Simulation summary

r2SCAN gives the (10-10) facet of Cr3Ge2V3 (R32, #155) (9.4 Å film) a density of states within about 0.2 eV of the Fermi level of 0.815 states/eV per atom. r2SCAN predicts that Hf on the W site in Mo2TaW2 (R-3m, #166) (1 in 14) (remark: doubtful) has a substitution energy of 0.22 eV. r²SCAN+rVV10 predicts that P on the S site (site 2 of 3) in NbS3Se5W3 (Pm, #6) (1 in 6) has a substitution energy of 1.84 eV. PET-OMat-S (machine-learned potential) gives the (100) surface of LaNiAs2 (P4/nmm) (7.9 Å film) a surface energy of 0.74 J/m². HSE06 predicts that Re substituting for Hf in 1T-HfSe2 (P-3m1) (1 in 18) has a calculated widest gap near the Fermi level of 1.079 eV, a calculated gap between filled and empty levels of 1.079 eV, a net spin moment of the cell of 3 μB and a largest spin moment on one atom of 2.142 μB. When undoped HfSe2 (1T octahedral layered, P-3m1) is measured, the band gap is 1.13 eV. r2SCAN predicts that the (11-20) facet of As2CdSn2 (R-3m, #166) (8.1 Å film) has a work function of 4.64 eV. r2SCAN predicts that Cs3CuRb2Sb2 (R-3m, #166) has an elastic constant C44 of 4.38 GPa, a Poisson's ratio (Hill average) of 0.301, a longitudinal speed of sound in a polycrystal of 2.378 km/s, a transverse speed of sound in a polycrystal of 1.268 km/s and an elastic Debye temperature of 121.0 K. r²SCAN+rVV10 predicts that Sc on the vanadium site in CaO5V2 (Pmmn, #59) (1 in 8) (remark: doubtful: the moment doesn't fit the electron count, so bands are partly filled on this k-mesh) has a net spin moment of the cell of 0.576 μB and a largest spin moment on one atom of 0.755 μB.